DFT results

With PBE+D3(BJ), we obtain for a neutral Se monovacancy (V_{Se}) in rhombohedral Sb2SeTe2 [R3m, rhombohedral] (periodic cell with 35 atoms) a mean outward relaxation of the nearest neighbours around the defect of -0.099 Å and a largest host-atom relaxation distance of 0.105 Å.

With DFT-PBE, we obtain for the (10-10) surface plane of trigonal Ru2Rh [P-3m1, trigonal] (11.7 Å thick layer) a ⟨dNN⟩ of 2.612 Å, a film thickness (nucleus to nucleus) of 10.58 Å and a shortest interatomic contact of 2.566 Å.

With DFT-PBEsol, we obtain for rhombohedral AlScO3 [R3c, rhombohedral] a volume per atom of 9.8 Å³/atom. Experiment gives AlScO3 (Pnma) a volume of 9.30 Å³/atom (293 K, diffraction).

Calculations on a neutral As antisite on the Ga site (As_{Ga}) in trigonal GaInSbAs [P3m1, trigonal] (vs. pure elements, 36 atoms/cell) with WC (remark: doubtful: it includes the strain energy of another functional's geometry) yield a defect formation enthalpy ΔHf of 1.37 eV.

With RPBE, we obtain for the (100) surface plane of monoclinic Pb6S5Se [C2/m, monoclinic] (19.2 Å thick layer) a valence band maximum below the vacuum level of 4.23 eV.

Calculations on orthorhombic FeBaF4 [Cmc21, orthorhombic] with DFT-PBEsol yield a highest spin magnetic moment among all atomic sites of 3.541 Bohr magnetons. As measured, FeBaF4 (Cmc21) has an ordered moment of 4.1 μB (for Fe, 4.2 K).

Calculations on In substituting for Sn (In_{Sn}) in orthorhombic SnBa2 [Pnma, orthorhombic] (on 1 of 8 sublattice sites) with HSEsol yield a theoretical occupied-unoccupied gap of 0.091 eV, a M_tot per cell of 1 Bohr magnetons and a highest spin magnetic moment among all atomic sites of 0.130 Bohr magnetons.

Calculations on the (11-20) surface plane of rhombohedral RbCsI2 [R-3m, rhombohedral] (8.1 Å thick layer) with DFT-PBE yield an electron affinity (EA) of 1.83 eV.

Calculations on the (11-20) surface of TaWC [P3m1] (4.6 Å film) with DFT-PBE (remark: doubtful: it includes the strain energy of another functional's geometry) yield a specific surface energy of 3.53 J/m².

Calculations on the (100) surface plane of orthorhombic Al3P2As [Imm2, orthorhombic] (3.9 Å thick layer) with DFT (LDA) yield a specific surface energy of 0.84 J/m².

With DFT-PBEsol, we obtain for a slab model of the (001) surface of Sn2AgLi2 (≈10-Å-thick layer with the outermost Li substituted by Zn, indices in the ordered crystal's lattice basis) a vacuum work function of 4.47 eV.

With DFT-PBEsol, we obtain for the (11-20) surface plane of rhombohedral SnZnCTe [R3m, rhombohedral] (7.6 Å thick layer) an electron affinity (EA) of 4.38 eV.

Calculations on the (100) surface plane of monoclinic Ni2Fe5 [C2/m, monoclinic] (12.2 Å thick layer) with DFT-PBE yield a vacuum work function of 4.23 eV.

Calculations on Sn substituting for B (Sn_{B}) in a sheet of BN (on 1 of 16 sublattice sites) with HSE06@PBE (remark: doubtful) yield an electron affinity (EA) of 4.48 eV.

With DFT-PBE, we obtain for trigonal Si2CGe [P3m1, trigonal] a lattice parameter a of 3.464 Å and a cell length c of 5.949 Å.

With DFT (LDA), we obtain for a two-dimensional crystal of rhombohedral WS2 (layer count 3) (remark: doubtful) an electron affinity (EA) of 4.17 eV.